Crystal, Symmetry, System, Method, Remark, Result, experiment
RbNaAl2GeSi, P4/nmm, -, r²SCAN, -, volume 24 Å³/atom, -
zinc hexafluorostannate (ZnSnF6), "R-3, #148", -, "a hybrid's calculation of manganese's light (HSE06 ΔSCF on r²SCAN+U's structure, scaled to measurement)", -, energy of Mn²⁺'s emission 2.25 eV, -
L12 TiPd3, -, -, r²SCAN, -, volume 15 Å³/atom, volume 13.94 Å³/atom (diffraction)
TiTe2, P63mc, -, r²SCAN+D4, -, "barrier to sliding 1.21 meV/Å²; barrier to sliding, at the harder gap if there are two 1.21 meV/Å²", -
KYS2, "R-3m, #166", -, r²SCAN, -, density 3.08 g/cm³; cohesive energy 4.91 eV/atom, -
monocalcium aluminate (CaAl2O4), "P2_1/m, #11", compare: structure, RPBE against the same structure, -, energy in RPBE above the lower structure in its try's report -7 meV per atom, -
"SiO2: α-quartz with 2 O added, structure f16abb", -, -, PBEsol, -, energy from the start -3.15 eV, -
"BN: monolayer hexagonal BN with 3 C added and 2 N removed, structure 2b9934", -, -, r²SCAN, -, energy from the start -5.14 eV, -
Mg2SnSe4, I-4, -, r²SCAN+rVV10, -, density 4.17 g/cm³; cohesive energy 3.53 eV/atom, -
LaPdGe, "Pnma, #62", -, r²SCAN, -, energy of formation -1.0 eV/atom, -
BaAuAs, P63/mmc, (10-12) surface, r²SCAN+rVV10, -, surface energy 0.8 J/m2, -
K2Zn3O4, "C2/c, #15", -, r²SCAN+rVV10, -, volume 14 Å³/atom, -
TbOs2Si2, I4/mmm, -, r²SCAN, -, density 11.85 g/cm³; energy above competing phases -118 meV/atom; states at Fermi level 0.50 per eV per atom, -
YRuSi2, P21/m, -, r²SCAN, -, volume 18 Å³/atom, -
CoNiGa2Ge, "P3m1, #156", -, r²SCAN, -, energy of formation -0.3 eV/atom, -
"HfO2: monoclinic HfO2 with 2 Ti and 2 H added, and 2 Hf removed, structure 15a64a", -, -, PBEsol, -, energy from the start -0.68 eV, -
Ba2OBr2, "Ibam, #72", -, r²SCAN, -, electronic permittivity by r2SCAN 3.25, -
CsLi2H3, Cmcm, -, HSE06, -, calculated band gap 4.5 eV, -
CsBe2AlS4, Ima2, -, r²SCAN+rVV10, -, energy of formation -1.3 eV/atom, -
wurtzite gallium phosphide, "P6_3mc, #186", -, r²SCAN, -, energy of formation -0.5 eV/atom, "GaP (zincblende, F-43m): formation enthalpy -100.2 kJ/mol, or -0.5193 eV/atom (298 K)"
Sr2BiCuO6, "C2/m, #12", -, r²SCAN, -, density 6.95 g/cm³; energy above competing phases 72 meV/atom; cohesive energy 4.47 eV/atom; states at Fermi level 0.03 per eV per atom, -
K7LiSc8Cl16F16, "Fmm2, #42", -, r²SCAN, without LO-TO splitting, top optical phonon 589 cm-1, -
F|Ge2|F at +1.2% strain with 10.5×10¹² electrons per cm², -, -, r²SCAN, -, Stark shift of the gap -8 meV, -
PdPbGe7As, P3m1, -, r²SCAN+rVV10, -, net moment 0.0 μB/atom, -
"Si: silicon with 1 Ga added and 3 Si removed, structure d5f296", -, -, PBEsol, -, energy from the start -0.52 eV, -
ErPt2Si2, "I4/mmm, #139", (103) surface plane, r²SCAN, -, work function 4.2 eV, -
Hf2ReAu, "Fm-3m, #225", -, r²SCAN+rVV10, -, volume 18 Å³/atom, -
inverse perovskite Ca3PbO, -, (100) surface plane, r²SCAN, may be polar, surface energy 1.0 J/m2, -
ordered Ga0.5Al0.5F3, "R-3, #148", -, r²SCAN, -, energy of formation -3.4 eV/atom, -
O3-sodium cobalt oxide, -, "(10-11) surface plane, no spin", r²SCAN, -, surface energy 1.6 J/m2, -
AcS, "Fm-3m, #225", (100) surface plane, PBE, -, surface energy 0.5 J/m2, -
antiperovskite Sc3InN, Pm-3m, -, PBE, -, energy of formation -1.1 eV/atom, -